{"formula": "SiBi4Se7", "sg": "P-3m1", "case": "-1.5% biaxial strain in the (0001) plane", "xc": "hybrid DFT (HSE06)", "calculated min. direct gap [eV]": 0.832}
{"formula": "CoPt3", "sg": "P4/nmm", "xc": "EAM (force field)", "lowest zone-centre optic mode frequency (negative when imaginary) [cm^-1]": 44.14}
{"formula": "PrSCl", "sg": "P4/nmm", "case": "[110], [001] shear strain component = +1.2%", "xc": "TASK", "total magnetic moment per atom [μB/atom]": 0.67}
{"formula": "Sc₄FeSeS₂", "sg": "P2/m", "xc": "r2SCAN+rVV10", "near-Fermi-level density of states (DOS, window half-width ≈ 0.2 eV) [states/eV per atom]": 0.164}
{"formula": "gallium(III) sulfide (Ga₂S₃)", "sg": "I4₁md", "case": "under uniaxial strain of +1% in the [001] direction", "xc": "hybrid DFT (HSE06)", "volume per atom [Å³/atom]": 24.9, "lab value": "unstrained Ga2S3 (Cc): volume 21.34 Å³/atom (294 K, diffraction)"}
{"formula": "calcium ferrite-type CaAl2O4", "sg": "Pnma", "xc": "DFT (r2SCAN)", "calculated min. direct gap [eV]": 5.441}
{"formula": "CdPbSSe", "sg": "R3m", "xc": "DFT-PBEsol", "heat of formation [eV per atom]": -0.42}
{"formula": "MnIr2Al3", "sg": "P4/mmm", "xc": "DFT-PBEsol", "heat of formation [eV per atom]": -0.70}
{"formula": "LaYAl₂O₆", "sg": "Imm2", "case": "under uniaxial strain of +0.8% in the [100] direction", "xc": "DFT (r2SCAN)", "effective mass of electrons [m_e]": 0.76}
{"formula": "LiLa2O3H", "sg": "Immm", "case": "+1.5% shear strain between [100] and [010]", "xc": "hybrid DFT (HSE06)", "effective mass of electrons [m_e]": 0.58}
{"formula": "B₄NP₂As", "sg": "P3m1", "xc": "DFT-PBEsol", "heat of formation [eV per atom]": -0.14}
{"formula": "Fe₇SnAl₄", "sg": "P3̄m1", "case": "keeping the Fe₇GaAl₄ lattice", "xc": "HISS", "calculated electronic band gap [eV]": 0.00}
{"formula": "LiBi₂NbO₆", "sg": "R3", "xc": "DFT-PBEsol", "volume per atom [Å³/atom]": 13.1}
{"formula": "HgFeRh₄Al₂", "sg": "P4/mmm", "xc": "DFT-PBEsol", "volume per atom [Å³/atom]": 14.0}
{"formula": "CrNiF₆", "sg": "R3̄", "case": "-3% biaxial strain parallel to (0001), zero out-of-plane strain", "xc": "GAM", "highest spin moment of any atom [μ_B]": 2.341, "energy relative to the unstrained structure [meV atom⁻¹]": 6.904, "⟨σ∥⟩ (tension positive) [GPa]": -2.727}
{"formula": "cobalt chloride (CoCl₂)", "sg": "Fm3̄m", "xc": "rev-vdW-DF2", "remark": "not the ground state", "volume per atom [Å³/atom]": 18.4, "lab value": "CoCl2 (R-3m): volume 21.09 Å³/atom (diffraction)"}